Computed values

r2SCAN meta-GGA predicts that NiRuCl6 in C2 has a density of states N(E) averaged over approximately EF ± 0.2 eV of 0.282 states/eV per atom and a largest local magnetic moment (spin contribution) of 1.482 μB. DFT-LDA predicts that C1 Mo1 Nb1 Si1 in R3m has a density of states N(E) averaged over approximately EF ± 0.2 eV of 0.863 states/eV per atom and an avg. Fermi velocity vF of 3.481 10⁵ m/s. GGA-PBE predicts that Ti4WC5 in R-3m (-0.8% biaxial strain in the (0001) plane) has a density of states N(E) averaged over approximately EF ± 0.2 eV of 0.234 states/eV per atom, a strain energy of 2.447 meV/atom and an average in-plane stress (σxx + σyy)/2 (tensile > 0) of -4.758 GPa. optB88-vdW predicts that WTcO6 in P4/mmm (on the lattice of ReTcO6) has a density of states N(E) averaged over approximately EF ± 0.2 eV of 0.194 states/eV per atom. LAK gives TiVMoN3 in P3m1 (at 4 GPa) a density of states N(E) averaged over approximately EF ± 0.2 eV of 0.462 states/eV per atom. GGA-PBE gives Ag2CuSn in P21/m (+1% uniaxial strain along [001], other dimensions held) a density of states N(E) averaged over approximately EF ± 0.2 eV of 0.249 states/eV per atom. r2SCAN meta-GGA gives TaSi4C5 in P3m1 (+1.5% biaxial strain in the (0001) plane) a density of states N(E) averaged over approximately EF ± 0.2 eV of 0.234 states/eV per atom, a strain energy of 8.068 meV/atom and an average in-plane stress (σxx + σyy)/2 (tensile > 0) of 7.673 GPa. MS2 predicts that cubic perovskite SrFeO3 in Pm-3m has a density of states N(E) averaged over approximately EF ± 0.2 eV of 0.214 states/eV per atom and a spin polarization near the Fermi level of -30.36 %. As measured, TiC (Fm-3m) has a shear modulus of 186 GPa (face centered cubic), a Young's modulus of 470 GPa (fcc), a C11 of 500 GPa (cubic, single crystal, 298 K), a C12 of 113 GPa and a C44 of 175 GPa. GGA-PBE gives rock-salt TiC a density of states N(E) averaged over approximately EF ± 0.2 eV of 0.150 states/eV per atom, a shear modulus (VRH average) of 182.0 GPa, a Young's modulus E in the Hill approximation of 440.2 GPa, a C11 of 517.5 GPa, a C12 of 119.5 GPa and a C44 of 171.5 GPa. GGA-PBEsol gives As2 Ba1 Hg1 Sr1 in P3m1 (remark: doubtful) a density of states N(E) averaged over approximately EF ± 0.2 eV of 0.108 states/eV per atom. GGA-PBEsol gives Ti1 W7 in Cmmm a density of states N(E) averaged over approximately EF ± 0.2 eV of 0.564 states/eV per atom. r2SCAN meta-GGA gives Al3 Co1 Ti2 in P4mm (at 2.5 GPa) a density of states N(E) averaged over approximately EF ± 0.2 eV of 0.733 states/eV per atom.